Computed values

PET-OMat-S (machine-learned potential) predicts that Ni7Li (space group Fm-3m) (constrained to the PtNi7 lattice) (remark: without LO-TO splitting) has a highest-frequency Γ mode without LO–TO splitting of 435 cm-1.
DFT-LDA gives CoTa4Si (space group I422) (remark: without LO-TO splitting) a highest-frequency Γ mode without LO–TO splitting of 434 cm-1.
GGA-PBEsol gives NiRh2Mg3 (space group Cmmm) (remark: without LO-TO splitting) a highest-frequency Γ mode without LO–TO splitting of 340 cm-1.
MACE-MPA-0 (machine-learned potential) predicts that GeS2 (space group I-42d) (uniaxial strain ∥ [110]: +2.4%) (remark: without LO-TO splitting) has a highest-frequency Γ mode without LO–TO splitting of 352 cm-1.
r2SCAN meta-GGA gives SnFeMnV (space group F-43m) (remark: doubtful: a missing or small moment may come from starting with too little spin, or none; without LO-TO splitting) a highest-frequency Γ mode without LO–TO splitting of 297 cm-1.
GGA-PBEsol gives ZrBaN2 (space group P4/nmm) (at 16 gigapascals) (remark: without LO-TO splitting) a highest-frequency Γ mode without LO–TO splitting of 772 cm-1.
GGA-PBEsol predicts that Pb3GeS3Se (space group R3m) (remark: without LO-TO splitting) has a highest-frequency Γ mode without LO–TO splitting of 234 cm-1.
GGA-PBEsol predicts that PtCuRu2O8 (space group Immm) (remark: without LO-TO splitting) has a highest-frequency Γ mode without LO–TO splitting of 729 cm-1.
GGA-PBEsol gives AlCuCa (space group P-6m2) (remark: without LO-TO splitting) a highest-frequency Γ mode without LO–TO splitting of 281 cm-1.
GGA-PBEsol gives Sr3SiO5 (space group P-43m) (remark: without LO-TO splitting) a highest-frequency Γ mode without LO–TO splitting of 878 cm-1.
GFN1-xTB (tight binding) gives In6PAs4Sb (space group P3m1) (remark: without LO-TO splitting) a highest-frequency Γ mode without LO–TO splitting of 325 cm-1.
r2SCAN meta-GGA gives SiO2 (space group Ibam) (uniaxial strain ∥ [100]: -2.4%) (remark: without LO-TO splitting) a highest-frequency Γ mode without LO–TO splitting of 1234 cm-1. As measured, unstrained SiO2 (P42/mnm) has a highest zone-centre phonon of 966.2 cm⁻¹ (Raman).
GGA-PBEsol gives InAlGaB2N5 (space group Cm) (biaxially strained by -2.4% in the (001) plane, cell otherwise fixed) (remark: without LO-TO splitting) a highest-frequency Γ mode without LO–TO splitting of 1051 cm-1.
r2SCAN meta-GGA gives Zn2HgCdMg2Te6 (space group P2) ((001) plane strained biaxially by -1.2%) (remark: without LO-TO splitting) a highest-frequency Γ mode without LO–TO splitting of 271 cm-1.
PET-OMat-S (machine-learned potential) predicts that TiCo2Ge (space group Fm-3m) (+2% biaxial strain in the (110) plane) (remark: without LO-TO splitting) has a highest-frequency Γ mode without LO–TO splitting of 246 cm-1.
HSE06 hybrid DFT predicts that Ti (space group P6/mmm) (uniaxial strain ∥ [0001]: +0.75%) (remark: without LO-TO splitting) has a highest-frequency Γ mode without LO–TO splitting of 248 cm-1.